{"compound": "ordered PtPdGe0.5Si1.5", "space_group": "No. 6", "method": "GGA-PBEsol", "theoretical E_gap [eV]": 0.00}
{"compound": "MoSiC2", "space_group": "No. 115", "method": "LAK", "remark": "doubtful: it includes the strain energy of another functional's geometry", "E_f [eV/atom]": 0.44}
{"compound": "α-titanium", "system": "+0.5% uniaxial deformation along [1-100]", "method": "MEAM (force field)", "lowest optical phonon frequency at Γ (imaginary shown as negative) [cm-1]": 170.5}
{"compound": "indium(I) iodide", "space_group": "No. 63", "expt.": "volume 37.35 Å³/atom (diffraction)", "method": "r²SCAN", "atomic volume [A^3/atom]": 37.8}
{"compound": "Fe2Au3Ni3 intermetallic", "space_group": "No. 47", "method": "GGA-PBEsol", "net magnetic moment μ [μB/atom]": 0.99}
{"compound": "ordered Cd0.75Zn0.25S", "space_group": "No. 215", "system": "biaxial ε∥ = +1%, (001) plane", "method": "GGA-PBEsol", "remark": "doubtful", "orientationally averaged electronic relative permittivity εr,∞": 6.377}
{"compound": "ordered Ta0.5Nb0.5P", "space_group": "No. 5", "method": "PET-OMat-S (machine-learned potential)", "atomic volume [A^3/atom]": 16.0}
{"compound": "ordered Hf0.25Zr0.5Ti0.25N", "space_group": "No. 25", "method": "PET-MAD-S 1.6 (machine-learned potential)", "atomic volume [A^3/atom]": 11.3}
{"compound": "lutetium aluminum tantalum selenide LuAlTa2Se8", "space_group": "No. 8", "method": "PET-MAD-S 1.6 (machine-learned potential)", "bulk modulus K [GPa]": 54}
{"compound": "ordered Li3OCl0.5Br0.5", "space_group": "No. 123", "system": "biaxial ε∥ = +1%, (001) plane", "method": "GGA-PBEsol", "remark": "doubtful", "reciprocal of the direction-averaged inverse hole effective mass [m_e]": 1.122}
{"compound": "ordered In0.5Ga0.5N", "space_group": "No. 156", "method": "r²SCAN", "E_f [eV/atom]": -0.29}
{"compound": "cubic perovskite yttrium orthoaluminate", "space_group": "No. 221", "method": "GGA-PBEsol", "average electron effective mass [m_e]": 0.45}
{"compound": "PtCuAl2 intermetallic", "space_group": "No. 123", "method": "DFT-LDA", "theoretical E_gap [eV]": 0.00}
{"compound": "molybdenum vanadium carbide MoV4C5", "space_group": "No. 166", "system": "at p = 8 GPa", "method": "GGA-PBEsol", "atomic volume [A^3/atom]": 8.8}
{"compound": "iridium cobalt silicide IrCo3Si4", "space_group": "No. 146", "system": "+1% uniaxial deformation along [0001]", "method": "SevenNet-0 (machine-learned potential)", "atomic volume [A^3/atom]": 11.7}
{"compound": "LiAsI4", "space_group": "No. 12", "method": "PBE+D3(BJ)", "reciprocal of the direction-averaged inverse hole effective mass [m_e]": 0.859, "G_VRH [GPa]": 10.39, "Hill Young's modulus EH [GPa]": 25.95, "Poisson's ratio (Voigt–Reuss–Hill average)": 0.249}
{"compound": "yttrium lutetium oxide YLuO3", "space_group": "No. 156", "system": "biaxial ε∥ = -3%, (0001) plane", "method": "r²SCAN", "lattice parameter along the a axis [Å]": 3.511, "cell length c [Å]": 17.99, "density ρ [g/cm3]": 8.092, "average distance from each atom to its closest neighbor [Å]": 2.206, "distance from oxygen to the closest atom in its first coordination shell [Å]": 2.122, "longest center-to-vertex distance in the O coordination polyhedron [Å]": 2.529}
{"compound": "water", "space_group": "No. 102", "system": "uniaxial ε_[001] = +3.6%, ε⊥ = 0", "method": "rev-vdW-DF2", "average electron effective mass [m_e]": 0.46}
{"compound": "ordered Ge0.25Si0.75O2", "space_group": "No. 65", "system": "+1.6% equibiaxial strain in (001), other strain components zero", "method": "GGA-PBEsol", "theoretical minimum direct energy gap [eV]": 3.509}
{"compound": "CoCl2", "system": "sheet, +0.75% uniaxial strain along a shortest lattice vector", "method": "GGA-PBE", "maximum atom-resolved spin moment [Bohr magnetons]": 2.507}
{"compound": "gallium(II) sulfide", "space_group": "No. 166", "system": "biaxial ε∥ = -2.4%, (0001) plane", "method": "DFT-LDA", "reciprocal of the direction-averaged inverse hole effective mass [m_e]": 0.398, "strain energy [meV per atom]": 11.37, "average in-plane normal stress (+ tensile, − compressive) [GPa]": -3.836}
{"compound": "Hf3Ta2S2Se8", "space_group": "No. 8", "system": "biaxial ε∥ = -1%, (010) plane", "method": "PBE+D3(BJ)", "D(E) averaged from about 0.4 eV below to about 0.4 eV above EF [states/eV per atom]": 0.320, "strain energy [meV per atom]": 1.487, "average in-plane normal stress (+ tensile, − compressive) [GPa]": -1.021}
{"compound": "fluorite-type nickel disilicide", "expt.": "volume 13.17 Å³/atom (diffraction)", "method": "DFT-LDA", "atomic volume [A^3/atom]": 12.8}
{"compound": "PtSSe", "system": "2D sheet", "method": "GGA-PBEsol", "remark": "doubtful", "ionization potential [eV]": 6.33}